First-principles data

Q: What does r2SCAN+D3(BJ) give for C10H2CuF12O4 (P-1) (at 3 GPa)?
A: The maximum spin magnetic moment on a single atom is 0.660 μB.

Q: What does GGA-PBEsol give for Nb4TaC4 (I4/m)?
A: The D(E) averaged from about 0.2 eV below to about 0.2 eV above E_F is 0.346 states/eV per atom.

Task: estimate the HISS+SOC result for Hf2Zr2C3O (R-3m) (at 5 GPa).
Answer: D(E) averaged from about 0.2 eV below to about 0.2 eV above E_F 0.221 states/eV per atom

Q: What does PET-OMat-S (machine-learned potential) give for Li1 Pt1 V1 Zn1 (F-43m) (lattice parameters set to LiNbPtZn values)?
A: The bulk modulus K is 80 GPa.

Q: What does PBEsol+D3 give for wurtzite GeC (P63mc) (-2.25% biaxial strain in the (0001) plane)?
A: The calculated minimum direct energy gap is 3.673 eV.

Measurements on unstrained ZnSnSb2 (chalcopyrite, I-42d) find a = 6.273, c = 12.546 Å (298 K) and a density of 5.752 g/cm³ (X-ray).
Q: What does r²SCAN give for chalcopyrite-type zinc tin antimonide ([100] axis strained uniaxially by +3%)?
A: The c-axis length is 12.56 Å, the ρ_calc is 5.567 g cm⁻³, the average distance from each atom to its closest neighbor is 2.703 Å, the minimum distance from Sn to its nearest neighbors is 2.841 Å, the maximum distance from Sn to its first-shell neighbors is 2.845 Å and the average lateral strain is -0.937 %.

Q: What does LDA give for Li1 Mg1 Rb1 Se2 (I-4m2)?
A: The calculated E_gap is 2.33 eV.

Experimentally, C10H4F2O2S (Pnma) has a volume of 11.22 Å³/atom (120 K, diffraction).
Task: estimate the rVV10 result for C10H4F2O2S (Pnma).
Answer: V/N 11.0 Å3/atom

Task: estimate the LDA result for Ge3 Se2 Sn1 Te2 (R3m) ([1-100] axis strained uniaxially by -2.25%).
Answer: calculated E_gap 0.17 eV

Q: What does HSE give for Rb3CoH6 (Fm-3m) (remark: without LO-TO splitting)?
A: The highest optical phonon frequency at Γ is 1780 cm-1.

Task: estimate the r²SCAN result for Mn2 Mo1 Ni1 O6 (R3) (under 6 GPa) (remark: doubtful).
Answer: V/N 10.0 Å3/atom

Q: What does r²SCAN give for Cu2 Ni3 Sn2 (C2/m)?
A: The formation enthalpy is 0.12 eV per atom.

Task: estimate the HSE result for Al1 Ga1 S1 Se1 Te1 (P1).
Answer: ΔE relative to the P1 ordered structure (71% unlike pairs) 7.317 meV/atom

Task: estimate the GGA-PBEsol result for Br6 Cs1 Os1 (R-3m) (under 1 GPa).
Answer: maximum spin magnetic moment on a single atom 1.794 μB

Experiment gives unstrained AgInS2 (chalcopyrite, I-42d) a band gap of 1.9 eV (direct, at unspecified low temperature, electroreflectance).
Task: estimate the HSE result for chalcopyrite AgInS2 (I-42d) (+0.75% biaxial strain in the (001) plane).
Answer: calculated E_gap 1.55 eV

Task: estimate the rVV10 result for C6H6S6 (P21/c).
Answer: hole conductivity effective mass (directional harmonic mean) 3.497 m_0